First-principles data

We ran PBEsol on Au3LaAs2 (P-1) and found that its lattice constant a is 4.408 Å, its lattice constant b is 7.782 Å, its lattice constant c is 8.347 Å, its density is 11.69 g/cm³, its mean distance to the nearest neighbour is 2.619 Å and its shortest distance between two atoms is 2.508 Å.

We ran r2SCAN on vanadium-site Ti in WV6Si (Pm-3) (1/24 substitution) and found that its lattice constant a is 4.770 Å, its mean distance from the doped site to its 14 nearest neighbours is 2.792 Å and its change in volume per atom is 0.747 %.

When Zn substituting for Al (site 2 of 4) in BaCa3Al8 (Cm) (1 in 24) is calculated with r2SCAN, the lattice constant a is 9.935 Å, the lattice constant b is 5.724 Å, the lattice constant c is 9.970 Å, the mean distance from the doped site to its 6 nearest neighbours is 2.799 Å and the change in volume per atom is -0.315 %.

When Al3In2P2As3 (Cm) is calculated with r2SCAN, the lattice constant a is 7.047 Å, the lattice constant b is 4.069 Å and the lattice constant c is 16.88 Å.

We ran r²SCAN+rVV10 on Mo-site Bi (site 2 of 3) in Mo3TiS2Se6 (P3m1) (1/12 substitution) and found that its lattice constant a is 3.357 Å, its lattice constant c is 25.57 Å, its mean distance from the doped site to its 6 nearest neighbours is 2.741 Å and its change in volume per atom is 2.422 %.

We ran r2SCAN on Al-site Sb in AlCoMn2 (F-43m) (with 12.5% antimony) and found that its lattice constant a is 5.954 Å, its mean distance from the doped site to its 8 nearest neighbours is 2.636 Å and its change in volume per atom is 2.405 %.

When Pd3Tl2Se2 (R-3m) is calculated with r2SCAN, the lattice constant a is 5.848 Å and the lattice constant c is 15.07 Å. As measured, it has a = 5.774, c = 14.781 Å (diffraction).

We ran PBEsol on Ag substituting for Pd in L12 FePd3 (Pm-3m) (1 in 24) and found that its lattice constant a is 3.832 Å, its mean distance from the doped site to its 12 nearest neighbours is 2.730 Å and its change in volume per atom is 0.444 %.

When a substitutional Li dopant (6-fold site) in alpha-B (R-3m) (1/48 substitution) is calculated with HSE06, the lattice constant a is 4.833 Å, the lattice constant c is 12.64 Å, the mean distance from the doped site to its 6 nearest neighbours is 2.040 Å and the change in volume per atom is 0.359 %.

We ran r2SCAN on LiCs2Sb (Cmcm) and found that its lattice constant a is 11.73 Å, its lattice constant b is 8.860 Å and its lattice constant c is 6.769 Å.

When Fe-site Mn in FeSc6Te2 (P-62m) (with 16.7% manganese) is calculated with PBEsol, the lattice constant a is 7.614 Å, the lattice constant c is 3.742 Å, the mean distance from the doped site to its 6 nearest neighbours is 2.597 Å and the change in volume per atom is 0.144 %.

When SnGe3Si6 (I-4m2) is calculated with r2SCAN, the lattice constant a is 3.964 Å and the lattice constant c is 28.19 Å.

When Ta-site Nb in ScGe2TaO8 (I-4) (1/4 substitution) is calculated with HSE06, the lattice constant a is 4.787 Å, the lattice constant c is 10.41 Å, the mean distance from the doped site to its 8 nearest neighbours is 2.110 Å and the change in volume per atom is 0.002 %.

When CsRbTe3 (Cmc21) is calculated with HSE06, the lattice constant a is 8.729 Å, the lattice constant b is 11.93 Å, the lattice constant c is 8.641 Å, the density is 4.436 g/cm³, the mean distance to the nearest neighbour is 3.182 Å and the mean distance from Rb to its 8 nearest neighbours is 3.880 Å.

We ran r2SCAN on NiAs-type AlP (P63/mmc) and found that its lattice constant a is 3.594 Å, its lattice constant c is 5.697 Å, its density is 3.021 g/cm³, its mean distance to the nearest neighbour is 2.517 Å and its shortest distance between two atoms is 2.517 Å. Measurements on AlP (F-43m) find a density of 2.42 g/cm³.

When Fe-site Mn in L21 GaCo2Fe (1/8 substitution) is calculated with r2SCAN, the lattice constant a is 5.675 Å, the mean distance from the doped site to its 8 nearest neighbours is 2.484 Å and the change in volume per atom is 0.212 %.

When Rh-site Pd (next to 5 Rh and 7 Ru) in Rh7Ru5 (P2/m) (1/14 substitution) is calculated with r2SCAN, the lattice constant a is 5.368 Å, the lattice constant b is 3.789 Å, the lattice constant c is 8.499 Å, the mean distance from the doped site to its 12 nearest neighbours is 2.708 Å and the change in volume per atom is 0.322 %.

When Co-site Zn in Co2IrSc4 (R-3m) (1/8 substitution) is calculated with r2SCAN, the lattice constant a is 4.445 Å, the lattice constant c is 21.64 Å, the mean distance from the doped site to its 11 nearest neighbours is 2.891 Å and the change in volume per atom is 1.651 %.

When Ga-site Sn (site 2 of 2) in Ga2MnO4 (I-4) (1/10 substitution) is calculated with r2SCAN, the lattice constant a is 4.713 Å, the lattice constant c is 8.694 Å, the mean distance from the doped site to its 4 nearest neighbours is 2.021 Å and the change in volume per atom is 2.262 %.

When ZnAgHf (P-62m) is calculated with r2SCAN, the lattice constant a is 7.775 Å and the lattice constant c is 3.002 Å.

When Zr-site Nb in TiZr2Se6 (P-3m1) (1/8 substitution) is calculated with r²SCAN+D3(BJ), the lattice constant a is 3.683 Å, the lattice constant c is 18.33 Å, the mean distance from the doped site to its 6 nearest neighbours is 2.616 Å and the change in volume per atom is -1.580 %.

When Pt-site Cu in Ga2Ni5Pt (I4/mmm) (1/4 substitution) is calculated with r2SCAN, the lattice constant a is 5.097 Å, the lattice constant c is 7.203 Å, the mean distance from the doped site to its 12 nearest neighbours is 2.508 Å and the change in volume per atom is -1.434 %.

We ran r2SCAN on NaBrF2 (P63/mmc) and found that its lattice constant a is 3.738 Å and its lattice constant c is 11.81 Å.

When a (101) film of V6Ga2C (about 9 Å thick (on the ordered crystal's own axes)) is calculated with PBEsol, the lattice constant a is 5.722 Å, the lattice constant b is 8.939 Å, the mean distance to the nearest neighbour is 2.133 Å and the height between the outermost atoms is 7.404 Å.